Calculated properties

compound & space group & case & theory & remark & result & measured \\
\hline
(S2Cl3)2(SO4) & C2 & - & PBE+D3 & - & energy of formation -0.48 eV/atom & - \\
KSCN & Cm & - & r2SCAN meta-GGA & - & volume 24.7 Å³/atom & KSCN (Pbcm): volume 20.93 Å³/atom (diffraction) \\
LiOH·H2O & Cm & - & r²SCAN+D4 & - & density 1.40 g/cm³; energy above competing phases 122 meV/atom & LiOH(H2O) (C2/m): density 1.51 g/cm³ (293 K) \\
K2COS2·2H2O & P1 & - & r2SCAN meta-GGA & - & density 1.87 g/cm³; energy above competing phases 52 meV/atom; cohesive energy 3.82 eV/atom & - \\
MgAl2P2 & P63/mmc & - & r2SCAN meta-GGA & - & calculated band gap 0.00 eV & - \\
Sr2CuO3 & Immm & - & r2SCAN meta-GGA & - & calculated band gap 1.14 eV & optical gap 1.5 eV (roughly, the absorption edge, at an unstated temperature) \\
CsFeO2 & P2_12_12_1 & - & r²SCAN+rVV10 & - & energy of formation -1.84 eV/atom & - \\
MgHfS3 & R-3 & - & r²SCAN+D3 & - & volume 20.5 Å³/atom & - \\
Mo3Be8Al & R3m & - & r2SCAN meta-GGA & - & density 5.19 g/cm³; energy above competing phases 47 meV/atom; cohesive energy 4.47 eV/atom; states at Fermi level 0.42 per eV per atom & - \\
BaCO3 & R3m & - & r²SCAN+rVV10 & - & energy of formation -2.48 eV/atom & BaCO3 (witherite, Pnma): formation enthalpy -1219 kJ/mol (298 K) \\
AsN3S20Cl4 & P1 & gap: HSE06, wavelength: 589, thickness: 500 & an independent-particle absorption spectrum (r²SCAN+D4, shifted to HSE06's gap) & - & calculated height of the onset of absorption above the band gap 0.82 eV; spread of the onset of absorption between polarisations 0.86 eV; absorption coefficient at 589 nm 0.03 per μm; limiting solar efficiency of a film 500 nm thick 6.6 %; refractive index at 589 nm 2.19; birefringence at 589 nm 0.226 & - \\
Gd4C2H2Se & R3m & - & r2SCAN meta-GGA & - & density 8.04 g/cm³; energy above competing phases 66 meV/atom; cohesive energy 5.12 eV/atom & - \\
V3O5(OH) & Cm & - & r2SCAN meta-GGA & - & density 4.32 g/cm³; energy above competing phases -7 meV/atom; cohesive energy 5.77 eV/atom & - \\
SrTiF6 & R-3m & - & GGA-PBEsol & - & calculated band gap 4.41 eV & - \\
K2Cd(N3)4 & P-4 & - & r2SCAN meta-GGA & - & calculated band gap 3.63 eV & - \\
Zr3Ti2GaAl3 & P6_3/mcm & - & r2SCAN meta-GGA & the magnetic order is undecided & net moment 0.23 μB/atom & - \\
KH2PO4 & Cm & - & r²SCAN0 & - & calculated least direct gap 8.60 eV; density 2.24 g/cm³; energy above competing phases 27 meV/atom & KH2PO4 (I-42d): band gap 7.0 eV (298 K); KH2PO4 (phase not stated): density 2.338 g/cm³ (tetragonal) \\
YAsP4 & P21/m & - & HSE06 hybrid DFT & - & calculated least direct gap 1.27 eV & - \\
VCl4 & P2/m & - & r²SCAN+rVV10 & - & volume 23.1 Å³/atom & - \\
LaMnAl3 & I-4m2 & - & r2SCAN meta-GGA & - & largest atomic moment 3.86 μB; magnetisation 0.43 T; size of the spin polarisation at Fermi level 41 %; lead of parallel spins over the best other order 87.9 meV per magnetic atom & - \\
V5O6 & C2/m & - & r²SCAN+U & - & largest atomic moment 2.10 μB; magnetisation 0.00 T; lead of parallel spins over the best other order -234.6 meV per magnetic atom & - \\
CmBO3 & P2_1/m & - & HSE06 hybrid DFT & - & calculated band gap 5.58 eV & - \\
NiIn2Sn & P-3m1 & - & r2SCAN meta-GGA & - & density 7.79 g/cm³; energy above competing phases 39 meV/atom; cohesive energy 3.29 eV/atom; states at Fermi level 0.34 per eV per atom & - \\
K2Fe4O7 & P-31m & - & GGA-PBE & - & volume 12.5 Å³/atom & - \\
Ni3Pt2O8 & C2/m & - & r²SCAN+U & - & energy of formation -0.86 eV/atom & - \\
Cr3BC & Cmcm & - & r2SCAN meta-GGA & - & density 6.43 g/cm³; states at Fermi level 0.64 per eV per atom & - \\
Ni2In-type BaH2 & - & - & r²SCAN+rVV10 & - & net moment 0.00 μB/atom & - \\
CsIn4Br5 & I4 & - & r²SCAN+rVV10 & - & density 4.43 g/cm³; energy above competing phases 82 meV/atom; cohesive energy 2.81 eV/atom & - \\
LaGdO3 & P3m1 & - & r2SCAN meta-GGA & - & density 7.46 g/cm³; energy above competing phases 30 meV/atom; cohesive energy 6.97 eV/atom & - \\
LiAgI2 & P4/nmm & - & r2SCAN meta-GGA & - & energy of formation -0.81 eV/atom & - \\
SrYSi4 & I-4m2 & - & r2SCAN meta-GGA & - & net moment 0.00 μB/atom & - \\
YFeCo2Ni2 & Cmmm & - & r2SCAN meta-GGA & - & volume 13.8 Å³/atom & - \\